DFT results

Compound	Symmetry	System	Theory	Remark	V/N [Å³/atom]	observed
TiMn4Al	F-43m, no. 216	-3% biaxial strain in the (111) plane	vdW-DF-cx	-	11.6	-
A15 Nb3Ge	-	-0.5% biaxial strain in the (111) plane	r2SCAN	-	17.0	unstrained Nb3Ge (Pm-3n): volume = 17.25 Å³/atom (diffraction)
MoNi7	P-6m2	+0.5% biaxial strain in the (0001) plane	EAM (force field)	-	11.6	-
stannite Cu2ZnSiTe4	I-42m	-	B3LYP	-	28.4	-
HfTaO4	P4/nmm	at 5 GPa	PBEsol	-	10.2	-
FeNi3S4	P-43m, no. 215	+2% biaxial strain in the (001) plane	PBEsol	-	16.5	-
wurtz-stannite Cu2FeSiSe4	-	-	PBEsol	not the ground state	20.5	-
Sn4Ge2Se3Te3	P2/m, no. 10	at 2 GPa	PBEsol	-	25.9	-
SnAsS3	C2/m, no. 12	-	LDA	-	22.3	-
Cu3Ni3Sn2	Pm, no. 6	-1.2% biaxial strain in the (010) plane	PBEsol	-	12.9	-
CoPtNi2Si4	I4mm, no. 107	+1.2% biaxial strain in the (001) plane	r2SCAN+rVV10+SOC	-	12.0	-
Ag2CdSiSSe3	Cm, no. 8	-	MACE-MPA-0 (machine-learned potential)	-	25.8	-
InSbSe3	Cmc2_1, no. 36	-	r2SCAN+D3(BJ)	-	26.7	-
NbMoSn2S8	C2/m, no. 12	-	MACE-MPA-0 (machine-learned potential)	-	22.4	-
ordered Hf0.75Zr0.25Cu	P4/mmm, no. 123	-	MACE-MPA-0 (machine-learned potential)	-	17.0	-
Zr4TiMoN6	Amm2	-	PET-OMat-S (machine-learned potential)	-	11.3	-